Q: What does rev-vdW-DF2 give for NaSn2As2 in R-3m?
A: The volume is 26.2 Å³/atom.
Experiment gives NaSn2As2 (R-3m) a volume of 25.55 Å³/atom (diffraction).

Task: estimate the r²SCAN result for intermetallic Co$_2$RhPt$_2$ in #107.
Answer: volume 13.5 Å³/atom

Q: What does GGA-PBE give for the barium tungsten oxide BaWO$_4$ in #141?
A: The volume is 19.8 Å³/atom.

Q: What does r2SCAN+rVV10 give for CsPSO$_6$ in #11?
A: The volume is 14.3 Å³/atom.

Q: What does r²SCAN give for Cs2Tl2Al3F13 in P4mm?
A: The volume is 15.3 Å³/atom.

Task: estimate the r2SCAN+rVV10 result for VMoNF5 in Pc.
Answer: volume 12.9 Å³/atom

Q: What does r²SCAN give for the rhenium technetium boride ReTcB$_4$ in #59?
A: The volume is 9.0 Å³/atom.

Task: estimate the r²SCAN result for BaBe$_2$B$_2$O$_6$ in #70.
Answer: volume 10.9 Å³/atom
As measured, it has a volume of 10.89 Å³/atom (diffraction).

Q: What does r²SCAN give for ordered W$_{0.5}$Mo$_{0.5}$O$_3$ in #143?
A: The volume is 14.9 Å³/atom.

Q: What does r²SCAN give for KPF$_6$ in #36?
A: The volume is 14.6 Å³/atom.
In experiments on KPF6 (Pa-3), the volume is 14.32 Å³/atom (diffraction).

Q: What does r2SCAN+rVV10 give for Li3YI6 in R-3?
A: The volume is 32.8 Å³/atom.

Task: estimate the r²SCAN result for the technetium phosphide Tc$_3$P in #62.
Answer: volume 13.7 Å³/atom

Task: estimate the GGA-PBE result for the tantalum vanadium oxide TaVO$_4$ in #109.
Answer: volume 11.2 Å³/atom

Task: estimate the r²SCAN result for the nickel arsenide Ni$_2$As in #129.
Answer: volume 12.4 Å³/atom

Q: What does r2SCAN+rVV10 give for the thallium silver vanadium sulfide Tl$_2$AgVS$_4$ in #15?
A: The volume is 25.1 Å³/atom.

Q: What does GGA-PBE give for the magnesium zirconium nitride MgZrN$_2$ in #227?
A: The volume is 11.7 Å³/atom.

Q: What does r2SCAN+D4 give for S4N2 in P42nm?
A: The volume is 19.8 Å³/atom.

Q: What does r2SCAN+rVV10 give for the lutetium tungsten nitride LuWN$_3$ in #15?
A: The volume is 13.9 Å³/atom.

Q: What does r2SCANh give for LaLiOS in #129?
A: The volume is 17.6 Å³/atom.

Q: What does r²SCAN give for intermetallic TaRe$_3$ in #194 (spin polarization neglected)?
A: The volume is 15.6 Å³/atom.

Task: estimate the HSE result for VFeO$_4$-I.
Answer: volume 13.0 Å³/atom
Experimentally, it has a volume of 12.85 Å³/atom (diffraction).

Task: estimate the GGA-PBE result for the zirconium tungsten carbide ZrW$_4$C$_5$ in #194.
Answer: volume 10.9 Å³/atom

Q: What does r²SCAN give for the titanium iridium germanide TiIrGe in #189 (spin polarization neglected)?
A: The volume is 15.2 Å³/atom.

Q: What does r²SCAN give for the potassium beryllium palladium fluoride KBePdF$_5$ in #15?
A: The volume is 14.1 Å³/atom.

Q: What does r2SCAN+U give for PbNi2F6 in Fm-3m?
A: The volume is 13.7 Å³/atom.

Q: What does GGA-PBE give for SmRu2 in P6/mmm?
A: The volume is 21.6 Å³/atom.
Experimentally, SmRu2 (Fd-3m) has a volume of 18.03 Å³/atom (diffraction).

Task: estimate the HSEsol result for InAlP2 in Pmc21.
Answer: volume 22.5 Å³/atom

Q: What does r²SCAN give for Sr2TaO3(BO3) in P21?
A: The volume is 13.5 Å³/atom.

Task: estimate the r²SCAN result for the mercury palladium oxide HgPdO$_3$ in #65.
Answer: volume 12.5 Å³/atom

Q: What does r2SCAN+U give for the rubidium lithium manganese oxide Rb$_2$Li$_3$Mn$_3$O$_8$ in #21?
A: The volume is 18.2 Å³/atom.

Task: estimate the r2SCAN+rVV10 result for Ta$_2$PbO$_5$F$_2$ in #42.
Answer: volume 12.6 Å³/atom

Task: estimate the r2SCAN+rVV10 result for the lithium barium arsenide LiBaAs in #194.
Answer: volume 27.0 Å³/atom